1. rhombohedral CdPbSe2 (space group R3m): r2SCAN (remark: without LO-TO splitting) top optical phonon 184 cm-1
2. ZrTe2 (space group R-3m), -2.4% uniaxial strain along [11-20]: HSE06+D3(BJ) (remark: without LO-TO splitting) top optical phonon 237 cm-1
3. trigonal Ti2ZrTe6 (space group P-31m): HSE06+D3(BJ) (remark: without LO-TO splitting) top optical phonon 289 cm-1
4. tetragonal LaPbS2F (space group P4/nmm), constrained to the BaLaS2F lattice: PBEsol (remark: without LO-TO splitting) top optical phonon 340 cm-1
5. orthorhombic Hg4CdSTe4 (space group Imm2): PBEsol+D3(BJ) (remark: without LO-TO splitting) top optical phonon 261 cm-1
6. tetragonal CuV (space group P4/mmm): PBEsol (remark: without LO-TO splitting) top optical phonon 288 cm-1
7. trigonal Ni2LaCaAs2 (space group P-3m1): SevenNet-0 (machine-learned potential) (remark: without LO-TO splitting) top optical phonon 217 cm-1
8. trigonal Cd2SrP2 (space group P-3m1): PBEsol (remark: without LO-TO splitting) top optical phonon 256 cm-1
9. α-tin (space group Fd-3m), biaxially strained by +4.5% in the (001) plane: PBEsol (remark: without LO-TO splitting) top optical phonon 172 cm-1; vs experimental value: Sn (alpha-Sn, diamond structure, Fd-3m): highest zone-centre phonon = 197 cm⁻¹ (film, Raman spectroscopy)
10. trigonal Pb2CuNi (space group P-3m1): HSE06 (remark: without LO-TO splitting) top optical phonon 180 cm-1
11. CsCl-type cobalt monosilicide (space group Pm-3m): HSE12s (remark: without LO-TO splitting) top optical phonon 275 cm-1; vs experimental value: CoSi (B20 cubic, P213): highest zone-centre phonon = 423.4 cm⁻¹ (single crystal, 40 K, inelastic neutron scattering)
12. hexagonal LiYO2 (space group P63/mmc): r2SCAN (remark: without LO-TO splitting) top optical phonon 895 cm-1
13. FrTl2NbS4 (space group I-42m), -1.6% uniaxial strain along [110]: PBEsol (remark: without LO-TO splitting) top optical phonon 420 cm-1
14. tetragonal Al3InAs4 (space group I-42m): PBEsol (remark: without LO-TO splitting) top optical phonon 366 cm-1
15. tetragonal Ru3Ti2 (space group I4/mmm): PBEsol (remark: without LO-TO splitting) top optical phonon 335 cm-1
16. BaNiLiGa (space group R3m): PBEsol (remark: without LO-TO splitting) top optical phonon 401 cm-1
17. tetragonal In4CuIr (space group P4/mmm): PET-OMAD-S (machine-learned potential) (remark: without LO-TO splitting) top optical phonon 174 cm-1
18. cubic GaCo2Zn (space group Fm-3m): HSE06 (remark: without LO-TO splitting) top optical phonon 260 cm-1
19. tetragonal Mn2NbTi (space group P4/mmm): PET-OMat-S (machine-learned potential) (remark: without LO-TO splitting) top optical phonon 318 cm-1
20. tetragonal InSc2Ag (space group P4/mmm): PBEsol (remark: without LO-TO splitting) top optical phonon 238 cm-1
21. rhombohedral Bi2SrO4 (space group R-3m): rVV10 (remark: without LO-TO splitting) top optical phonon 637 cm-1
22. trigonal MnCd2I6 (space group P-31m), constrained to the Ca2MnI6 lattice: rVV10 (remark: without LO-TO splitting) top optical phonon 133 cm-1
23. trigonal In3BN2P2 (space group P3m1): MACE-MPA-0 (machine-learned potential) (remark: without LO-TO splitting) top optical phonon 715 cm-1
24. tetragonal GaIn2P2As (space group I-4m2), biaxially strained by +1.5% in the (001) plane: r2SCAN (remark: without LO-TO splitting) top optical phonon 326 cm-1